Calculated properties

CsMgBr3 (P63/mmc) by r2SCAN (remark: without LO-TO splitting) -> top zone-centre optical mode 327 1/cm
InGa3As4 (R3m) by PET-OMat-S (machine-learned potential) (remark: without LO-TO splitting) -> top zone-centre optical mode 250 1/cm
MgPd3Sc2 (No. 123), uniaxially strained by +1.2% along [110] by PBEsol (remark: without LO-TO splitting) -> top zone-centre optical mode 285 1/cm
Au2MgTa (No. 139) by PBEsol (remark: without LO-TO splitting) -> top zone-centre optical mode 255 1/cm
Hf2In2N (No. 166), P = 4 GPa by PET-OMAD-S (machine-learned potential) (remark: without LO-TO splitting) -> top zone-centre optical mode 532 1/cm
MnNb5 (No. 65) by r2SCAN (remark: without LO-TO splitting) -> top zone-centre optical mode 252 1/cm
Au2GeSe2Te (No. 44) by r2SCAN (remark: without LO-TO splitting) -> top zone-centre optical mode 252 1/cm
titanium orthosilicate (No. 119) by PBEsol (remark: without LO-TO splitting) -> top zone-centre optical mode 793 1/cm
thallium hexafluorophosphate (No. 166) by PBEsol (remark: without LO-TO splitting) -> top zone-centre optical mode 787 1/cm
In2TeS4 (C2/m) by r2SCAN+D3(BJ) (remark: without LO-TO splitting) -> top zone-centre optical mode 353 1/cm
2H-NbS2 (P63/mmc), -2.4% biaxial strain in the (0001) plane by rVV10 (remark: without LO-TO splitting) -> top zone-centre optical mode 407 1/cm [experiment: unstrained NbS2 (3-layer polytype, R3m): highest zone-centre phonon 450 cm⁻¹ (Raman spectroscopy)]
InGa3Al4P8 (R3m) by r2SCAN (remark: without LO-TO splitting) -> top zone-centre optical mode 479 1/cm
CrB-type yttrium monosilicide (No. 63) by PBEsol (remark: without LO-TO splitting) -> top zone-centre optical mode 348 1/cm
RuNi3Si8 (Pm-3m) by GFN1-xTB (tight binding) (remark: without LO-TO splitting) -> top zone-centre optical mode 300 1/cm
In6PSb5 (No. 21), sheared by +4.5% between the [100] and [010] axes by PBEsol (remark: without LO-TO splitting) -> top zone-centre optical mode 287 1/cm
MgHg6Se5Te2 (R3m), -1.6% biaxial strain in the (0001) plane by PBEsol (remark: without LO-TO splitting) -> top zone-centre optical mode 306 1/cm
ordered MgAl1.5Ga0.5O4 (No. 8) by PBEsol (remark: without LO-TO splitting) -> top zone-centre optical mode 770 1/cm
CdAl3N (Pm-3m), on the lattice of CdSc3N by r2SCAN (remark: without LO-TO splitting) -> top zone-centre optical mode 147 1/cm
arsenic selenide (No. 164), (0001) in-plane biaxial strain of +2.4% by optB86b-vdW (remark: without LO-TO splitting) -> top zone-centre optical mode 235 1/cm
LaReSi2 (No. 63) by PBEsol (remark: without LO-TO splitting) -> top zone-centre optical mode 404 1/cm
Ge4NiPt3Ti4 (No. 160) by r2SCAN (remark: without LO-TO splitting) -> top zone-centre optical mode 307 1/cm
AlB2-type yttrium disilicide, uniaxially strained by +3.6% along [1-100] by HISS (remark: without LO-TO splitting) -> top zone-centre optical mode 488 1/cm
AsCNbTi (No. 187) by PBEsol (remark: without LO-TO splitting) -> top zone-centre optical mode 607 1/cm
Ba3Mg2Zn (No. 123) by PBEsol (remark: without LO-TO splitting) -> top zone-centre optical mode 156 1/cm
AuGa3Mg3Pt2 (No. 189) by PBEsol (remark: without LO-TO splitting) -> top zone-centre optical mode 244 1/cm
Ga2Al3P4As (Imm2), at 8 GPa by PBEsol (remark: without LO-TO splitting) -> top zone-centre optical mode 496 1/cm
ordered Sn0.5Ge0.5 (No. 12), P = 2 GPa by PBEsol (remark: without LO-TO splitting) -> top zone-centre optical mode 273 1/cm
CaMgO2 (No. 59) by PBEsol (remark: without LO-TO splitting) -> top zone-centre optical mode 530 1/cm
CuNb5 (No. 65) by PET-OMat-S (machine-learned potential) (remark: without LO-TO splitting) -> top zone-centre optical mode 224 1/cm
Al2MnSi (No. 194) by PBEsol (remark: without LO-TO splitting) -> top zone-centre optical mode 411 1/cm
1T-SnSe2 (P-3m1), +1.5% uniaxial strain along [1-100] by r2SCAN+D3(BJ) (remark: without LO-TO splitting) -> top zone-centre optical mode 248 1/cm
Sc3AgGa2 (P4/mmm) by PBEsol (remark: without LO-TO splitting) -> top zone-centre optical mode 227 1/cm